- ScInGa2O6 [P-3m1], +4.5% shear strain between [0001] and [1-100]: SevenNet-0 (machine-learned potential) energy difference ΔE with respect to the unstrained lattice 6.419 meV atom⁻¹, shear stress 3.929 GPa
- fcc Co, spins ferromagnetic: TPSS DOS at the Fermi level 1.099 states/eV per atom, mean Fermi speed 3.849 10⁵ m/s, degree of spin polarisation around EF -75.56 %, highest spin moment of any atom 1.805 μ_B; vs lab value: Co (cubic close-packed (fcc), nanocrystalline, Fm-3m): ordered moment 1.8 μB (film, 21.6 nm, for Co, 300 K, SQUID magnetometry)
- Ru2NiAl3 [Cmmm], +1.5% biaxial strain in the (001) plane: SevenNet-l3i5 (machine-learned potential) average volume per atom 13.4 Å3/atom
- GaPSe4 [I-4], -3.6% biaxial strain in the (001) plane: DFT (PBE) lattice constant a 5.756 Å, c-axis lattice parameter 9.726 Å, crystal density 4.293 g/cc, average distance from each atom to its closest neighbor 2.277 Å, d_min(Se–first shell) 2.240 Å, maximum first-shell Se–neighbour separation r_max 2.460 Å